DFT results

SevenNet-l3i5 (machine-learned potential) run on TaNi₅ (F4̄3m, cubic) finished: cell volume per atom = 11.8 Å³ per atom
r²SCAN run on B2 IrAl (Pm-3m), +0.75% biaxial strain in the (111) plane finished: cell volume per atom = 13.6 Å³ per atom
HSE06 run on AlCoNi₂C (P4/mmm, tetragonal) finished: cell volume per atom = 10.4 Å³ per atom
SevenNet-l3i5 (machine-learned potential) run on Ta₄FeP (P4/mcc, tetragonal) finished: cell volume per atom = 15.9 Å³ per atom
BEEF-vdW run on BaLuP₂O₈ (P3̄m1, trigonal) finished: cell volume per atom = 16.3 Å³ per atom
EAM (force field) run on MgTaPd₆ (P4/mmm, tetragonal) finished: cell volume per atom = 16.0 Å³ per atom
r²SCAN run on beta-lithium orthotantalate, uniaxially strained by -1% along [100] finished: cell volume per atom = 9.3 Å³ per atom [experiment: unstrained Li3TaO4 (C2/c): volume 9.39 Å³/atom (diffraction)]
PBEsol run on Ga₅Sb₂AsS₃ (Pmm2, orthorhombic) finished: cell volume per atom = 25.5 Å³ per atom
PBEsol run on B2 nitinol finished: cell volume per atom = 13.1 Å³ per atom [experiment: TiNi (P21/m): volume 13.69 Å³/atom (diffraction)]
OFR2 run on In₃Ga₄AlAs₈ (Pm, monoclinic), (010) in-plane biaxial strain of -1% finished: cell volume per atom = 24.2 Å³ per atom
optB88-vdW run on WGe2 (I4/mmm) finished: cell volume per atom = 15.9 Å³ per atom
HSE06 run on BaTiPb2O6 (P4mm) finished: cell volume per atom = 14.7 Å³ per atom
r²SCAN run on Mg₂HgZnSe₃S (Cm, monoclinic) finished: cell volume per atom = 25.1 Å³ per atom
optB88-vdW run on TaAu₅ (P4/mmm, tetragonal), uniaxially strained by +1.5% along [100] finished: cell volume per atom = 18.0 Å³ per atom
PBEsol run on sodium zinc fluoride (NaZnF₃) (R3c, rhombohedral) finished: cell volume per atom = 12.1 Å³ per atom [experiment: NaZnF3 (Pnma): volume 11.72 Å³/atom (293 K, diffraction)]
r²SCAN run on TaNbPd₄ (Cmmm, orthorhombic), (001) in-plane biaxial strain of -1% finished: cell volume per atom = 15.6 Å³ per atom